We ran PET-MAD-S 1.6 (machine-learned potential) on LaThRu$_{6}$B$_{4}$ [P6/mmm] and found that its V/N is 14 Å³ per atom.
Experiment gives NiAl (Pm-3m) a volume of 11.96 Å³/atom (diffraction). We ran PET-OMat-S (machine-learned potential) on NiAl [R-3m] and found that its V/N is 13 Å³ per atom.
We ran SevenNet-0+D3(BJ) (machine-learned potential) on monoclinic InSe [C2/m] and found that its V/N is 25 Å³ per atom.
When LiZn (Fd-3m) is measured, the volume is 15.14 Å³/atom (diffraction). When NaTl-type LiZn [Fd-3m] is calculated with PET-OMat-S (machine-learned potential), the V/N is 15 Å³ per atom.